Simulation summary

trigonal LaTiO<sub>3</sub> (P3m1), on the lattice of LaLuO3 by revPBE -> net magnetic moment μ 0.2 μ_B/atom; vs experiment: unstrained LaTiO3 (phase not stated): saturation moment per atom = 0.0014 μB (polycrystal, 4.2 K, weak ferromagnet, approximate value)
orthorhombic Pd<sub>2</sub>InP (Pmn2<sub>1</sub>) by PET-OMAD-S (machine-learned potential) -> lowest Γ-point phonon frequency excluding acoustic modes (imaginary reported as negative) 75.76 cm⁻¹
orthorhombic MnGeTe<sub>2</sub> (Pmmm) by PBEsol -> net magnetic moment μ 0.0 μ_B/atom
SnSeTe, atomically thin sheet by HSEsol -> calculated band-gap energy 0.0 eV
orthorhombic LaPt<sub>2</sub>GeAs (Pmm2) by PBEsol -> E<sub>f</sub> -1.0 eV atom⁻¹
monoclinic PdP<sub>2</sub> (C2/c) by LDA -> calculated minimum direct energy gap 0.647 eV
tetragonal BaCaTi<sub>2</sub>O<sub>6</sub> (P4/mmm), +5.4% shear strain between [110] and [001] by HSE06 -> calculated band-gap energy 3.2 eV
trigonal Cs<sub>4</sub>Au<sub>6</sub>S<sub>5</sub> (P31m), -1.5% uniaxial strain along [11-20], other dimensions held by HSE06@PBE -> calculated band-gap energy 3.1 eV
diamond (C), +2.4% biaxial strain in the (001) plane by AM05 -> calculated band-gap energy 3.2 eV; vs experiment: unstrained C (diamond, Fd-3m): band gap = 5.5 eV (300 K)
cubic Si<sub>3</sub>C<sub>5</sub> (P-43m), -1.5% biaxial strain in the (001) plane by WC (remark: without LO-TO splitting) -> highest Γ-point phonon frequency 917 cm⁻¹
monoclinic BaCaMg<sub>4</sub>Sb<sub>4</sub> (P2/m) by PET-OMat-S (machine-learned potential) -> B<sub>0</sub> 37 GPa
orthorhombic Hf<sub>3</sub>TiO<sub>8</sub> (C222) by PBEsol -> calculated minimum direct energy gap 3.048 eV
orthorhombic Fe<sub>5</sub>Co<sub>4</sub>Ni (Cmmm) by PBEsol -> longest Fe bond length in the first coordination shell 2.436 Å
PtSe<sub>2</sub>, atomically thin sheet by PBEsol -> EA 4.3 eV
CsKMnF4 (I4mm) by PBEsol -> CBM effective mass 0.48 m_0
tetragonal Cd<sub>4</sub>CCl<sub>4</sub> (I4/mmm) by SevenNet-l3i5 (machine-learned potential) -> E<sub>f</sub> -0.3 eV atom⁻¹
orthorhombic P (Cmce) by PBE+D3(BJ) -> a-axis lattice constant 3.316 Å, b 10.19 Å, cell length c 4.179 Å, density 2.915 g/cm³, average distance from each atom to its closest neighbor 2.223 Å; vs experiment: a = 3.316, b = 10.484, c = 4.379 Å (orthorhombic black phosphorus (A17), Cmce setting, X-ray diffraction, on the paper's own axes), density = 2.69 g/cm³ (black, orthorhombic, 295 K)
trigonal Ta<sub>4</sub>TiNbC<sub>2</sub>N<sub>4</sub> (P3m1) by PBE (remark: doubtful) -> largest local spin magnetic moment μ<sub>spin</sub> 0.428 μB
tetragonal KNbO<sub>3</sub> (P4mm), -1.6% biaxial strain in the (001) plane by PBE (remark: doubtful) -> static dielectric constant 99; vs experiment: unstrained KNbO3 (Amm2): static permittivity = 700 (293 K, approximate value)
monoclinic NiPS<sub>3</sub> (C2/m), +2.25% shear strain between [100] and [010] by LDA (remark: doubtful: the gap is so narrow that the bands may be inverted) -> CBM effective mass 1.08 m_0
orthorhombic VNbCN (Pmm2) by PBE -> atomic volume 12 Å3/atom
tetragonal Ba<sub>2</sub>RuNbO<sub>6</sub> (P4/mmm), +1.6% biaxial strain in the (110) plane by PBE -> out-of-plane strain normal to (110) -1.066 %
Cd2ZnSSe2 (Cm), -2% biaxial strain in the (100) plane by PBEsol -> atomic volume 25 Å3/atom
orthorhombic W<sub>6</sub>Mo (Fmmm), +2% biaxial strain in the (010) plane, other dimensions held by GFN1-xTB (tight binding) -> elastic strain energy 22.63 meV/atom, mean in-plane normal stress in the tension-positive convention 9.703 GPa